{"formula": "trigonal TiMn2O6", "sg": "P-31m, trigonal", "xc": "r2SCAN meta-GGA", "remark": "not the ground state", "cell volume per atom [Å3/atom]": 9.5}
{"formula": "monoclinic CaH4S2Br2", "sg": "C2/m, monoclinic", "xc": "AM05", "cell volume per atom [Å3/atom]": 23.3}
{"formula": "monoclinic RuO4", "sg": "C2/c, monoclinic", "xc": "BEEF-vdW", "cell volume per atom [Å3/atom]": 18.1}
{"formula": "CuAu-I-type PtMn", "case": "+1.5% isotropic strain within the (110) plane", "xc": "r2SCAN meta-GGA", "cell volume per atom [Å3/atom]": 15.0, "observed": "unstrained PtMn (P4/mmm): volume 14.66 Å³/atom (diffraction)"}
{"formula": "trigonal HfTi2S6", "sg": "P-31m, trigonal", "case": "-1% isotropic strain within the (0001) plane", "xc": "vdW-DF-cx", "cell volume per atom [Å3/atom]": 19.4}
{"formula": "cubic LaPo", "sg": "Fm-3m, cubic", "xc": "r2SCAN meta-GGA", "cell volume per atom [Å3/atom]": 36.7}
{"formula": "Ca4La2AlInO2", "sg": "I4/mmm", "xc": "MACE-MPA-0 (machine-learned potential)", "cell volume per atom [Å3/atom]": 24.2}
{"formula": "monoclinic In2C3", "sg": "C2/m, monoclinic", "xc": "DFT (PBEsol)", "cell volume per atom [Å3/atom]": 15.5}
{"formula": "monoclinic NbAg2Au2", "sg": "Cm, monoclinic", "xc": "DFT (PBEsol)", "cell volume per atom [Å3/atom]": 16.8}
{"formula": "rhombohedral YInSTe", "sg": "R3m, rhombohedral", "xc": "r2SCAN meta-GGA", "cell volume per atom [Å3/atom]": 30.7}
{"formula": "tetragonal Hf4ZnP", "sg": "I422, tetragonal", "xc": "DFT (PBEsol)", "cell volume per atom [Å3/atom]": 18.0}
{"formula": "WC-type ZrSe", "xc": "GFN1-xTB (tight binding)", "cell volume per atom [Å3/atom]": 22.2}
{"formula": "trigonal MgSnSe2", "sg": "P3m1, trigonal", "xc": "SevenNet-l3i5 (machine-learned potential)", "cell volume per atom [Å3/atom]": 29.3}
{"formula": "trigonal SrRu2O6", "sg": "P-31m, trigonal", "xc": "MACE-MPA-0 (machine-learned potential)", "cell volume per atom [Å3/atom]": 14.6}
{"formula": "trigonal SrMgCo2Si2", "sg": "P-3m1, trigonal", "xc": "DFT-LDA", "cell volume per atom [Å3/atom]": 16.4}
{"formula": "MoPt2-type VNi2", "xc": "HSE06 hybrid DFT", "cell volume per atom [Å3/atom]": 11.0, "observed": "volume 11.57 Å³/atom (diffraction)"}